Simulation summary

O3PtSr (Cmcm) | HSE | theoretical direct gap E_g,dir 2.900 eV | polycrystalline shear modulus in the Voigt-Reuss-Hill approximation 81.27 GPa | Young's modulus (Voigt–Reuss–Hill average) 209.5 GPa | Voigt-Reuss-Hill Poisson ratio ν_VRH 0.289 | v_L (polycrystal) 5.542 km s⁻¹ | shear sound speed (polycrystalline) 3.020 km s⁻¹
GeNiPd (P4/nmm), ε_biax = +0.75% in the (110) plane | rev-vdW-DF2 | theoretical band gap 0.0 eV
SrAs2Sc2O7 (R32) | MACE-MPA-0 (machine-learned potential) | formation energy from the elements -2.6 eV atom⁻¹
Na2PbS2 (P-3m1) | GGA-PBEsol | lowest q = 0 optical phonon frequency ν_opt (minus sign if imaginary) 53.81 cm-1 | average high-frequency dielectric constant 6.557 | long-wavelength index of refraction (isotropic average) 2.561
Sn2MnO4 (P42/mbc) | HSE (remark: not the ground state) | formation energy from the elements -1.4 eV atom⁻¹
AlAsGaIn2Sb3 (P1), ε_biax = -1% in the (001) plane | r²SCAN | longest Al–X distance (X = first-shell neighbor) 2.674 angstrom | ε_⊥ (normal to the (001) plane) 0.983 %
MoNbTaW (I4/mmm), ε_biax = -1.5% in the (001) plane | r²SCAN (remark: without LO-TO splitting) | highest optical phonon frequency at Γ 256 cm-1
Ag2Al3LiO6 (C2/m) | DSH | theoretical direct gap E_g,dir 4.398 eV
BeO (P4_2/mnm), ε_biax = +2.4% in the (100) plane | r²SCAN (remark: without LO-TO splitting) | highest optical phonon frequency at Γ 955 cm-1; vs experiment: unstrained BeO (bromellite, P63mc): highest zone-centre phonon = 1097 cm⁻¹ (Raman)
GeMg2O4 (Fd-3m) | BLYP (remark: without LO-TO splitting) | highest optical phonon frequency at Γ 700 cm-1; vs experiment: highest zone-centre phonon = 777 cm⁻¹ (powder, Raman)
As2In3N (Cmc2_1) | BEEF-vdW | mean atomic volume 25 Å3/atom
BaCF2MgO3 (P6_3/m) | SevenNet-0 (machine-learned potential) | incompressibility 54 GPa
TiSiC2 (R3m) | PET-OMat-S (machine-learned potential) (remark: without LO-TO splitting) | highest optical phonon frequency at Γ 734 cm-1
Ba2Cl6Sr (P-62m), applied [1-100]–[0001] shear of +4.5% | LDA | elastic strain energy 3.902 meV atom⁻¹ | tangential stress 1.079 GPa
Al4As3In2P3 (P3m1), lattice fixed to that of Ga2Al4P3As3 | r²SCAN+D4 | lowest q = 0 optical phonon frequency ν_opt (minus sign if imaginary) 35.06 cm-1 | average high-frequency dielectric constant 8.198 | long-wavelength index of refraction (isotropic average) 2.863 | n_e − n_o 0.101
CsGaSe2 (C2/c), P = 1 GPa | MGGAC | theoretical direct gap E_g,dir 3.710 eV
CdMg3S2Te2 (Pm) | B1WC | theoretical direct gap E_g,dir 1.830 eV
BeGeNa2SSe3 (P1) | GGA-PBEsol | frequency of the highest optical mode at Γ in the computed cell 546.1 cm-1 | mixing enthalpy with respect to I-4 Na2BeGeSe4 and I-4 Na2BeGeS4 0.611 meV atom⁻¹ | hole effective mass (harmonic mean over directions) 0.514 mₑ
GeO4Pb (P-42_1m) | HSE | theoretical band gap 1.1 eV
LuN3Y2 (Imm2) | r²SCAN | lowest q = 0 optical phonon frequency ν_opt (minus sign if imaginary) 118.7 cm-1
SbAsN6 (R3), +1% uniaxial strain along [11-20] | GGA-PBEsol | elastic strain energy 0.280 meV atom⁻¹ | axial stress under uniaxial loading (tensile positive) 0.768 GPa
Br6KNaSn2 (R3) | GGA-PBEsol | formation energy from the elements -1.2 eV atom⁻¹
MgMnP (P4/nmm) | r²SCAN+rVV10 | density of electronic states g(E) within roughly 0.2 eV on either side of the Fermi level 0.329 states/eV per atom | spin polarization around the Fermi energy 42.66 % | maximum local spin moment 2.499 Bohr magnetons
Al2S2Se (C2/m) | LDA | theoretical band gap 1.8 eV